- MgZnCd5Te7 (No. 8), at 2 GPa: HSE06 V/N 33 Å^3/atom
- PdAgSn4 (P4/mmm): HSE06 calculated band gap 0.0 eV
- Sr3Se2Te (No. 164): LDA minimum optical phonon frequency ω_min at the Γ point (imaginary modes negative) 75.09 cm⁻¹
- LaYRu4 (No. 216): WC electronic density of states near the Fermi level (within about 0.2 eV) 1.295 states/eV per atom
- AlBAs2 (P-4m2), -1% biaxial strain in the (001) plane: r2SCAN strain energy Es 2.142 meV per atom, direction-averaged in-plane stress σip (positive for tension) -1.892 GPa
- HfSiO4 (hafnium orthosilicate) (No. 141), at 10 GPa: PBEsol V/N 10 Å^3/atom; vs expt.: HfSiO4 (I41/amd) at ambient pressure: volume = 10.73 Å³/atom (diffraction)
- Rh2Pd3 (No. 139): SOGGA V/N 14 Å^3/atom
- BaCu2O2 (No. 141), +1.5% shear strain between [100] and [001]: rigid-ion Morse (force field) (remark: doubtful: it relaxed to a cell whose proportions differ from the given one's by over 8%) minimum optical phonon frequency ω_min at the Γ point (imaginary modes negative) -38.61 cm⁻¹
- CsRbAl2S4 (C2): N12-SX calculated band gap 4.5 eV
- ScCoH6 (No. 166): GAM (remark: without LO-TO splitting) ω_max(Γ) 1873 cm⁻¹
- Zn3PdAg (C2/c), at 7.5 GPa: PBEsol electronic density of states near the Fermi level (within about 0.2 eV) 0.272 states/eV per atom
- Mn2Co3Al (No. 65), +2.25% biaxial strain in the (100) plane, other dimensions held: r2SCAN electronic density of states near the Fermi level (within about 0.2 eV) 0.520 states/eV per atom, spin polarization around the Fermi energy 34.43 %, maximum site-projected spin moment 3.118 μB, strain energy Es 16.41 meV per atom, direction-averaged in-plane stress σip (positive for tension) 9.472 GPa